Task: estimate the r2SCAN meta-GGA result for Mn2AlSi (space group P4/mmm) (remark: doubtful: the cells may be in different spin or electronic states, so their differences needn't come from the stated change).
Answer: min. optical phonon freq. at Γ (imag. as negative) 198.6 1/cm

Q: What does r2SCAN meta-GGA give for LaCN2I (space group P21/m)?
A: The mean interatomic distance between iodine and its 16 nearest neighbouring atoms is 3.533 angstrom.

Q: What does r2SCAN meta-GGA give for B₂Ga₂Al₃P₇ (space group R3m)?
A: The mass per unit volume is 3.027 g/cm^3, the ⟨d_NN⟩ is 2.198 angstrom, the a-axis lattice constant is 3.687 angstrom, the c is 64.14 angstrom and the average distance from the P site to its first coordination shell is 2.261 angstrom.

Task: estimate the HSE06 hybrid DFT result for YSc2GaO (space group P4/mmm).
Answer: near-Fermi-level density of states (DOS, window half-width ≈ 0.2 eV) 0.595 states/eV per atom

Q: What does DFT (PBEsol) give for Pb₅S₂Se₃ (space group I4/mmm)?
A: The G_Hill is 31.04 GPa, the VRH-averaged elastic modulus E is 78.60 GPa, the single-crystal elastic constant C11 is 95.62 GPa, the single-crystal elastic constant C12 is 58.70 GPa and the single-crystal elastic constant C13 is 13.25 GPa.

Task: estimate the rigid-ion Morse (force field) result for Mg₂GeO₄ (space group Imma) (remark: without LO-TO splitting).
Answer: top zone-centre optical mode 842 1/cm
In experiments on Mg2GeO4 (Fd-3m), the highest zone-centre phonon is 777 cm⁻¹ (powder, Raman).

Q: What does HSE06+D3 give for alpha-oxygen (O) (at 3 GPa)?
A: The a-axis lattice constant is 5.447 angstrom, the cell length b is 3.096 angstrom, the c is 3.987 angstrom, the mass per unit volume is 1.876 g/cm^3, the min. O–1NN distance is 1.208 angstrom and the longest O bond length in the first coordination shell is 1.208 angstrom.
Experimentally, O2 (α, C2/m) at ambient pressure has a density of 1538 kg/m³.

Q: What does HSE06 hybrid DFT give for CsSrH₂F (space group P4/mmm)?
A: The average volume per atom is 22.7 A^3/atom.

Task: estimate the r2SCAN meta-GGA result for PtB (space group I4/mmm).
Answer: out-of-plane (c-axis) ρλ product 58.59 10⁻¹⁶ Ω m²

Q: What does rVV10 give for 1T-TiS2 (space group P-3m1) (+3.6% shear strain between [1-100] and [11-20]) (remark: without LO-TO splitting)?
A: The top zone-centre optical mode is 349 1/cm.

Task: estimate the SevenNet-0 (machine-learned potential) result for YAgAl (space group P6̄2m).
Answer: single-crystal elastic constant C44 18.30 GPa, Hill-averaged Poisson ratio 0.388, longitudinal sound velocity v_l (polycrystalline) 4.072 km s⁻¹, v_t (polycrystal) 1.740 km s⁻¹ and θ_D from elastic constants 210.5 K

Task: estimate the r2SCAN meta-GGA result for Ra₂LaMoO₆ (space group Fm3̄m) (-1.5% biaxial strain in (001), no Poisson relaxation).
Answer: ⟨d_NN⟩ 2.207 angstrom, min. O–1NN distance 1.947 angstrom and longest O bond length in the first coordination shell 1.968 angstrom

Task: estimate the r2SCAN meta-GGA result for Ge₇C (space group Cm).
Answer: average distance from the C site to its 4 nearest neighbors 2.118 angstrom

Task: estimate the DFT (PBEsol) result for LiAlS₂ (space group P3̄m1).
Answer: min. optical phonon freq. at Γ (imag. as negative) 194.2 1/cm, average electronic part of the relative permittivity 6.006, n_∞ (orientational average) 2.451 and signed birefringence (n_ε − n_ω) -0.168

Task: estimate the HSE06 hybrid DFT result for AgCu₂Al (space group I4/mmm).
Answer: average volume per atom 14.0 A^3/atom

Q: What does SG4 give for ScTaO₄ (space group Cmmm)?
A: The min. optical phonon freq. at Γ (imag. as negative) is 46.69 1/cm, the average electronic part of the relative permittivity is 5.318 and the n_∞ (orientational average) is 2.306.